Simulation summary

Calculations on NaSH in P21/m with r²SCAN+rVV10 yield a shear modulus of 12 GPa and a Young's modulus of 32 GPa.

With r2SCAN, we obtain for a (321)-oriented surface of cubic GaZnZr6 in Pm-3, cubic a surface energy of 1.84 J/m².

Calculations on a (101)-oriented surface of tetragonal CoCr in P4/mmm, tetragonal with BEEF-vdW, on RPBE's structures yield an adsorption energy of COOH by BEEF-vdW of -1.86 eV, an adsorption energy of COOH less that of HCOO by BEEF-vdW of 0.20 eV and an adsorption energy of HCOO by BEEF-vdW of -2.05 eV.

With r2SCAN, we obtain for olivine-type Ca2S4Si a volume of 24.7 Å³ per atom.

Calculations on Cu on Al's site in Ca11Al14O32 in C2 with the study of a defect (r²SCAN, against HSE06's band edges) yield a defect's formation energy in mid-gap, under the growth that favours it of 2.07 eV.

Calculations on a neutral vacancy on the lanthanum sublattice (VLa) in orthorhombic CaLaPt in Pnma, orthorhombic (in the lanthanum-rich limit) with r2SCAN yield a formation energy of 1.08 eV.

Calculations on a (010)-oriented surface of orthorhombic LaTe3 in Cmcm, orthorhombic with vdW-DF-cx yield a work function of 5.15 eV. Measurements on LaTe3 (Cmcm) find a work function of 4.7 eV (film, 20 nm, (010) face, Kelvin probe force microscopy immediately after exfoliation).

Calculations on a (12-1)-oriented surface of monoclinic Al12N24PrSc11 in Pm, monoclinic with r2SCAN yield a surface energy of 1.68 J/m².